Rb2MnCl5 (P4/nmm)
functional: r2SCAN+U+rVV10
volume: 29 Å³ per atom

orthorhombic FeCoPt intermetallic (Imm2)
functional: r2SCAN meta-GGA
volume: 13 Å³ per atom

orthorhombic SnF3 (tin fluoride) (Imma)
functional: DFT (PBE)
E_f: -2.3 eV/atom

monoclinic BiTeBrO2(TeO3) (Cm)
functional: r2SCAN+rVV10
volume: 18 Å³ per atom

hexagonal Mn4Ni3Cu3Be2 intermetallic (P-6m2)
functional: r2SCAN meta-GGA
calculated energy gap: 0.0 eV

infinite-layer SrCuO2 (P4/mmm)
functional: HSE06+D3
magnetic moment per atom: 0.0 μB per atom

CrRe3B2 (Cmmm)
functional: r2SCAN meta-GGA
calculated energy gap: 0.0 eV

trigonal SrGe3Br6 (P3m1)
functional: r2SCAN+rVV10
crystallographic density D_x: 4.12 g/cm3
signed distance to the hull of all other phases (positive above): 62 meV atom⁻¹
cohesive energy (E_coh): 3.30 eV/atom

brannerite CdV2O6
functional: r2SCAN+rVV10
modulus of elasticity in shear: 50 GPa
modulus of elasticity: 131 GPa

PtSn4 (Ccce)
functional: r2SCAN meta-GGA
volume: 24 Å³ per atom
experiment: volume 23.39 Å³/atom (diffraction)

LiFeTiI6 (C2)
functional: r2SCAN+U+rVV10
maximum atomic magnetic moment μ_max: 3.63 Bohr magnetons
volume magnetization μ_0M: 0.00 T
energy by which FM order is favored over the best competing order: -3 meV per magnetic atom

trigonal Al3Cl (aluminum chloride) (P3m1)
functional: r2SCAN+rVV10
magnetic moment per atom: 0.0 μB per atom

monoclinic MgS2O7 (Cm)
functional: HSE06 hybrid DFT
calculated energy gap: 7.2 eV

rhombohedral AgNiCl3 (silver nickel chloride) (R-3c)
functional: r2SCAN+rVV10
crystallographic density D_x: 4.69 g/cm3
signed distance to the hull of all other phases (positive above): 56 meV atom⁻¹
cohesive energy (E_coh): 3.29 eV/atom

cubic Na4SnSe4 (sodium tin selenide) (P-43m)
functional: r2SCAN+rVV10
E_f: -0.9 eV/atom

monoclinic RuPS (P2_1/c)
functional: r2SCAN meta-GGA
crystallographic density D_x: 6.04 g/cm3
signed distance to the hull of all other phases (positive above): 44 meV atom⁻¹
cohesive energy (E_coh): 4.90 eV/atom
experiment: density 6.04 g/cm³ (arsenopyrite type, 298 K, X-ray density)

olivine-type Mg2GeS4
functional: r2SCAN meta-GGA
E_f: -1.2 eV/atom

orthorhombic WReAl2 intermetallic (Pmma)
functional: r2SCAN meta-GGA
crystallographic density D_x: 12.00 g/cm3
signed distance to the hull of all other phases (positive above): 18 meV atom⁻¹
cohesive energy (E_coh): 5.95 eV/atom
DOS at the Fermi level: 0.22 per eV per atom

monoclinic Tl2HgI4 (thallium mercury iodide) (P2_1/c)
functional: r2SCAN+rVV10
E_f: -0.5 eV/atom

rhombohedral K7Pb8 intermetallic (R-3m)
functional: r2SCAN meta-GGA
E_f: -0.3 eV/atom

cubic CeNi4Hg intermetallic (F-43m)
functional: DFT (PBE)
volume: 15 Å³ per atom

hexagonal ordered Sr0.5Ca0.5CuP (P6_3/mmc)
functional: HSE06 hybrid DFT
E_f: -0.9 eV/atom

monoclinic Ag3VO4 (silver vanadium oxide) (C2/c)
functional: r2SCAN meta-GGA
volume: 14 Å³ per atom
experiment: volume 14.58 Å³/atom (100 K, diffraction)

monoclinic AlHSe (C2/c)
functional: r2SCAN+rVV10
magnetic moment per atom: 0.0 μB per atom